DFT results

When zinc-blende PbTe (F-43m) is calculated with MACE-MPA-0 (machine-learned potential), the V/N is 49 A^3/atom. As measured, PbTe (Fm-3m) has a volume of 33.60 Å³/atom (diffraction).
When PbMn2F6 (P-31m) is calculated with PET-OMat-S (machine-learned potential), the V/N is 16 A^3/atom.
We ran N12 on MnRh2Ga (Fm-3m) (spins parallel) and found that its V/N is 13 A^3/atom.
When Mg4IrPtAl2 (P-6m2) is calculated with HSE, the enthalpy of formation is -0.7 eV atom⁻¹.